DFT results

| Crystal | Space group | System | Functional | Remark | Result | lab value |
|---|---|---|---|---|---|---|
| AlO4V | F-43m | - | HSE06 | - | average volume per atom 20.8 Å3/atom | - |
| CuTiF6 | Fm-3m | - | MS2 | - | electronic density of states near the Fermi level (within about 0.2 eV) 0.471 states/eV per atom; spin polarization near the Fermi level -100 %; largest atomic spin magnetic moment 0.834 μB | - |
| ordered InI0.5Br0.5 | P-1 | - | PET-OMat-S+D3(BJ) (machine-learned potential) | without LO-TO splitting | ω_max(Γ) 198 1/cm | - |
| Al3BaIn | F222 | - | BEEF-vdW | - | computed VBM–CBM gap 0.00 eV | - |
| InBiOTe | Cmme | at 1.5 GPa | PBEsol | - | lowest zone-centre optic mode frequency (negative when imaginary) -69.96 1/cm | - |
| MgSnTe2 | P3m1 | - | r²SCAN | doubtful | electron effective mass 0.42 m0 | - |
| BeAgVO4 | I-4 | - | PET-OMat-S (machine-learned potential) | without LO-TO splitting | ω_max(Γ) 853 1/cm | - |
| PtPdNi2Si2 | P4mm | - | HSE06 | - | lowest zone-centre optic mode frequency (negative when imaginary) 110.9 1/cm | - |
| GeTe2 | Pbcn | - | r²SCAN | - | lattice parameter along the a axis 6.085 Å; lattice parameter b 7.721 Å; unit-cell parameter c 7.935 Å; D_calc 5.841 g cm⁻³; mean nearest-neighbor separation 2.848 Å; mean nearest-neighbour (NN) distance of germanium for a coordination number of 6 3.026 Å | - |
| Pt2Cu3Ag3 | Fmmm | - | r²SCAN | - | mean nearest-neighbour (NN) distance of silver for a coordination number of 12 2.748 Å | - |
| Cl6SrTh | R-3 | - | PBEsol | - | modulus of rigidity (Hill average) 5.67 GPa; isotropic Young's modulus in the Voigt–Reuss–Hill (VRH) scheme 13.86 GPa; elastic stiffness coefficient c11 13.87 GPa; elastic stiffness coefficient c12 2.14 GPa; elastic stiffness coefficient c13 7.14 GPa | - |
| As3Ga6P2Sb | P-4m2 | fixed In6P2As3Sb cell | PBEsol | without LO-TO splitting | ω_max(Γ) 275 1/cm | - |
| CaHgI2 | R-3m | +4.5% (11-20) biaxial strain | r²SCAN | - | average volume per atom 46.7 Å3/atom | - |
| Fe3N2 | I4/mmm | uniaxially strained by -0.75% along [100] | PBEsol | not the ground state | magnetization M 0.00 μ_B/atom | - |
| Ga4N3P | Pm | - | r²SCAN | without LO-TO splitting | ω_max(Γ) 634 1/cm | - |
| MoTi2Zn | Fm-3m | - | r2SCAN+SOC | - | average volume per atom 15.5 Å3/atom | - |
| La2SSe2 | Immm | - | HSE06 | - | computed VBM–CBM gap 2.39 eV | - |
| rocksalt NSc | - | uniaxially strained by +4.5% along [111] | WC | - | average volume per atom 11.5 Å3/atom | unstrained NSc (Fm-3m): volume 11.39 Å³/atom (diffraction) |
| B2 CoGa | Pm-3m | at 3 GPa | PBEsol | - | electronic density of states near the Fermi level (within about 0.2 eV) 0.691 states/eV per atom; average vF 2.707 10⁵ m/s; modulus of rigidity (Hill average) 79.81 GPa; isotropic Young's modulus in the Voigt–Reuss–Hill (VRH) scheme 213.2 GPa; elastic stiffness coefficient c11 266.8 GPa; elastic stiffness coefficient c12 191.0 GPa | - |
| ordered Cd0.75Mg0.25Se0.75Te0.25 | P3m1 | - | PBEsol | - | average volume per atom 29.3 Å3/atom | - |
| ordered Mo0.25W0.75C | Cm | - | PBEsol+DMFT | - | computed VBM–CBM gap 0.00 eV | - |
| AsBaHgK | F-43m | - | PBEsol+D3(BJ) | - | computed VBM–CBM gap 0.58 eV | - |
| ordered Hf0.2Zr0.8Se2 | P-3m1 | - | rVV10 | - | computed VBM–CBM gap 0.25 eV | - |
| GaIrZn | P-62m | - | PET-OMat-S (machine-learned potential) | - | modulus of rigidity (Hill average) 47.45 GPa; isotropic Young's modulus in the Voigt–Reuss–Hill (VRH) scheme 128.7 GPa; elastic stiffness coefficient c11 228.4 GPa; elastic stiffness coefficient c12 157.8 GPa; elastic stiffness coefficient c13 91.95 GPa; elastic stiffness coefficient c33 217.8 GPa | - |